## C12H12FNO3 [P-1]
r2SCAN+rVV10 results
DOS effective mass m_d* of the conduction band: 4.7 m_0
conduction band effective density of states N_c at room temperature: 2.6e+20 per cm³
energy separation to the next conduction band: 0.29 eV
hole effective mass: 3.0 m_0
hole density-of-states effective mass: 7.8 m_0
hole effective density of states (Nv) at room temperature: 5.5e+20 per cm³

## ZrNb2Ga4 [I4/mmm]
r2SCAN results
imaginary part of the dielectric constant due to interband transitions at 0.5 eV: 66
imaginary part of the dielectric constant due to interband transitions at 0.75 eV: 48
imaginary part of the dielectric constant due to interband transitions at 1 eV: 37
imaginary part of the dielectric constant due to interband transitions at 1.25 eV: 31
imaginary part of the dielectric constant due to interband transitions at 1.5 eV: 28
imaginary part of the dielectric constant due to interband transitions at 2 eV: 18

## Ca3Rh4Sb4 [Immm]
r2SCAN results
density of states at the Fermi energy including spin-orbit interaction: 0.66 per eV per atom

## MgMnVF6 [P42nm]
r2SCAN+U results
VB1–VB2 splitting in the spin channel of the VBM: 0.00 eV
energy distance to the opposite-spin VBM: 2.06 eV

## Fe2Pd9Cu [P4/mmm]
r2SCAN results
net magnetization: 0.8 Bohr magnetons per atom

## scheelite lithium yttrium fluoride
r2SCAN results
elastic shear modulus: 33.7 GPa
Young's modulus E: 89.6 GPa
negative ratio of transverse to axial strain: 0.33
theoretical density: 4.00 g cm⁻³
bulk modulus B: 86.2 GPa
elastic anisotropy index Aᵁ: 1.0
expt.: shear modulus = 32 GPa, Young's modulus = 75 GPa, Poisson's ratio = 0.32, density = 3.95 g/cm³ (scheelite, single crystal), bulk modulus = 81 GPa (Voigt average of ultrasonic elastic constants)

## Ti2CrNi [P4/mmm]
r2SCAN results
Bader partial charge averaged over Ti sites: 1.13 e
Bader partial charge averaged over Cr sites: -0.90 e
Bader partial charge averaged over Ni sites: -1.35 e

## KTlCaCl6 [P-31c]
r2SCAN+rVV10 results
n(K 3p) per atom summed over filled states: 6.0
band center ε_3p − E_VBM of occupied K states: -10.75 eV
n(Tl 6s) per atom summed over filled states: 1.0
band center ε_6s − E_VBM of occupied Tl states: -5.26 eV
n(Tl 6p) per atom summed over filled states: 1.3
n(Cl 3p) per atom summed over filled states: 5.6

## CaCoP2O7 [P21/c]
r2SCAN+U results
mean Ca Bader volume: 12.3 Å3
mean Co Bader volume: 10.3 Å3
mean P Bader volume: 2.7 Å3
mean O Bader volume: 14.9 Å3

## LiEuVF6 [C2/c]
r2SCAN+U results
formation energy: -3.5 eV/atom

## SrCmIO6 [P-31c]
r2SCAN results
d_NN(I–O): 1.89 angstrom
shortest Cm–O bond length: 2.36 angstrom
d_NN(Sr–O): 2.56 angstrom

## Nb2V3As2 [C2/m]
r2SCAN results
stiffness matrix element C11: 292 GPa
stiffness matrix element C12: 143 GPa
stiffness matrix element C13: 124 GPa
stiffness matrix element C22: 278 GPa
stiffness matrix element C23: 158 GPa
stiffness matrix element C33: 252 GPa

## melilite-type Sr2MnGe2O7
r2SCAN+U shifted to the HSE06 gap results
long-wavelength refractive index: 1.73
ε_inf: 2.99
real refractive index (589 nm): 1.75
Δn(λ → ∞): 0.033
Δn at 589 nm: 0.033
constringence: 40

## Mg2HfPd3 [Cmmm]
r2SCAN results
cell volume per atom: 17 Å3/atom

## GdYSe2F2 [P4mm]
r2SCAN results
d_NN(Y–F): 2.47 angstrom
d_NN(Gd–F): 2.49 angstrom
d_NN(Gd–Se): 2.93 angstrom
d_NN(Y–Se): 2.93 angstrom

## Ir2GaAl [Fm-3m]
r2SCAN results
iridium 5d density of states at the Fermi energy per eV per iridium atom: 0.34
gallium 4s density of states at the Fermi energy per eV per gallium atom: 0.032
gallium 4p density of states at the Fermi energy per eV per gallium atom: 0.084
aluminum 3p density of states at the Fermi energy per eV per aluminum atom: 0.072